First-principles data

RPBE run on NbO4Y [P2/c, No. 13], (001)-oriented surface, film 5.3 angstroms in thickness finished: valence band maximum below the vacuum level = 6.85 eV
PBE run on ferroelectric LiNbO3 [R3c], (11-20) surface, 10.4 Å film finished: valence band maximum below the vacuum level = 6.66 eV
r2SCAN run on AlLa2O6Sc [R-3, No. 148], (11-20)-oriented surface, film 11.1 angstroms in thickness finished: valence band maximum below the vacuum level = 6.18 eV
PBE run on MoS2, neutral S vacancy in a sheet, under -2.4% of biaxial strain in its plane, 36-atom cell finished: valence band maximum below the vacuum level = 5.87 eV
PBEsol run on YAlO3 [R-3c], (11-20) surface, 10.5 Å film finished: valence band maximum below the vacuum level = 6.59 eV
vdW-DF-cx run on 2H-WS2 [P63/mmc], sheet, 4 layers finished: valence band maximum below the vacuum level = 5.31 eV [lab value: WS2 (R3m): ionisation energy 5.74 eV (film, 1 layer)]
PBE run on tetragonal O3SrTi, (100)-oriented surface, film 8.3 angstroms in thickness finished: valence band maximum below the vacuum level = 6.06 eV [lab value: O3SrTi (cubic perovskite, Pm-3m): ionisation energy 7.5 eV ((001) face, photoelectron spectroscopy)]
HSE06@PBE run on GaIn2P3 [Imm2, No. 44], (010)-oriented surface, film 6.1 angstroms in thickness finished: valence band maximum below the vacuum level = 5.42 eV
LDA run on GeHfO4 [Cmmm, No. 65], (100)-oriented surface, film 12.9 angstroms in thickness finished: valence band maximum below the vacuum level = 8.19 eV
HSE06@PBE run on Cl2KTl [P-3m1, No. 164], (10-10)-oriented surface, film 11.2 angstroms in thickness finished: valence band maximum below the vacuum level = 6.77 eV
revPBE run on monoclinic HfO2, (010)-oriented surface, film 7.7 angstroms in thickness finished: valence band maximum below the vacuum level = 3.50 eV
LDA run on SSeSn2 [Pmn21, No. 31], (100)-oriented surface, film 4.1 angstroms in thickness finished: valence band maximum below the vacuum level = 5.14 eV